Calculated properties

compound	symmetry	system	functional	remark	result	experiment
InAlPAs	Pm	(010) slab, 10.2 Å film	PBE0@PBE	-	VBM depth below vacuum 5.97 eV	-
MgCdZn₂O₄	P3m1	-	MACE-MPA-0 (machine-learned potential)	-	lowest q = 0 optical phonon frequency ν_opt (minus sign if imaginary) 49.10 cm⁻¹	-
W4S5Se3	P3m1	Ta substituting for W (site 4 of 4), 1 in 12	DFT (r2SCAN)	doubtful: it includes the strain energy of another functional's geometry	ΔE_sub -0.75 eV	-
Mo	-	(111) slab, 4.5 Å film	DFT-PBEsol	-	surface energy σ 3.30 J m⁻²	Mo (Im-3m): mean surface energy = 3 J/m²
HfWN₂	P-6m2	(11-20) slab, 7.3 Å film	DFT (r2SCAN)	-	calculated band-gap energy 0.00 eV	-
RuNiAl₃	I4mm	neutral Ru on the Ni site, 25-atom cell, from the pure elements	DFT-PBEsol	-	E_form -0.21 eV	-
Mg₄SSe₂Te	Cm	neutral interstitial Li atom, 32-atom cell, from the pure elements	DFT (LDA)	doubtful: it includes the strain energy of another functional's geometry	E_form 0.21 eV	-
MnS₂	Pa-3	(001) slab, 8.2 Å film	DFT-PBE	doubtful	DOS within ~0.2 eV of E_F 0.404 states/eV per atom; spin polarisation in the vicinity of the Fermi level 8.09 %; maximum local spin moment 2.694 Bohr magnetons	-
WMoSi₄	C2/m	(100) slab, 11.7 Å film	DFT-PBEsol	-	surface energy σ 2.73 J m⁻²	-
Al₅PAs₄	Imm2	(100) slab, 4.0 Å film	DFT-PBE	-	VBM depth below vacuum 5.71 eV	-
Cu3TaSeS3	R3m	-	DFT-PBE	-	formation energy from the elements -0.60 eV atom⁻¹	-
YB2C2	P4/mbm	(101) surface, 8.8 Å film	DFT (r2SCAN)	-	work function 3.43 eV	-
TiMo₂WGe₈	Pm	-	DFT (r2SCAN)	-	DOS within ~0.4 eV of E_F 0.326 states/eV per atom	-
Al₂GaP₂As	P3m1	-	PBE0@PBE	-	calculated minimum direct band gap 3.037 eV	-
ScBi3S2Se2Te2	-	sheet	DFT-PBEsol	doubtful	VBM depth below vacuum 6.03 eV	-
otavite (CdCO₃)	R-3c	B at the C position, 25% B	DFT (LDA)	doubtful	net spin magnetisation per cell 0.437 Bohr magnetons; maximum local spin moment 0.124 Bohr magnetons	-
alpha-quartz GeO₂	-	(0001) slab, 5.7 Å film	HSEsol	-	calculated band-gap energy 3.81 eV	bulk GeO2 (hexagonal, quartz type, P3121): band gap = 6.6 eV
NaLiTaNbO6	R3	-	DFT-PBEsol	-	average volume per atom 11.3 Å³ per atom	-
MnBi₂Te₄	R-3m	-	vdW-DF-C09	-	net spin moment 0.71 μ_B/atom	-
SiGe	P-3m1	Ga substituting for Si (next to 4 Si), under -1.2% of biaxial strain in the (0001) plane, 1 in 16	DFT-PBEsol	-	ΔE_sub 0.37 eV	-
PtRu₂GaAl₂	Cmmm	(100) slab, 6.4 Å film	DFT (LDA)	-	work function 4.90 eV	-
TlNaF₂	R-3m	(11-20) slab, 5.2 Å film	DFT-PBEsol	-	nearest-neighbor distance averaged over all atoms 2.361 Å; height difference between the highest and lowest nuclei in the film 3.771 Å; closest atom–atom distance 2.243 Å	-
Y2AlPbSi2	P-1	-	MACE-MPA-0 (machine-learned potential)	-	average volume per atom 22.2 Å³ per atom	-
HfZr₃CN₃	P3m1	-	DFT (r2SCAN)	-	DOS within ~0.4 eV of E_F 0.243 states/eV per atom	-
alpha-MoSi2	I4/mmm	(100) surface, 8.0 Å film	SevenNet-l3i5 (machine-learned potential)	-	surface energy σ 2.21 J m⁻²	-
Pt₅ZnP	P4/mmm	-	DFT-PBE	-	cell parameter a 3.922 Å; lattice constant c 6.979 Å	-
OsSe₂	Pnnm	(010) slab, 6.0 Å film	DFT-PBEsol	-	surface energy σ 1.35 J m⁻²	-
Li₂TiF₆	P4₂/mnm	-	DFT (LDA)	-	formation energy from the elements -3.61 eV atom⁻¹	-
Nb₃Mo₄	C2/m	-	DFT-PBE	-	closest atom–atom distance 2.737 Å	-
V₂ZnAl	P4/mmm	(110) slab, 9.1 Å film	CHGNet 0.3.0 (machine-learned potential)	-	surface energy σ 1.20 J m⁻²	-
Ta2WMo2	C2/m	(100) surface, 13.1 Å film	DFT-PBEsol	-	DOS within ~0.2 eV of E_F 0.740 states/eV per atom	-
ScIn2Al3N6	Cm	-	DFT-PBE	-	formation energy from the elements -0.84 eV atom⁻¹	-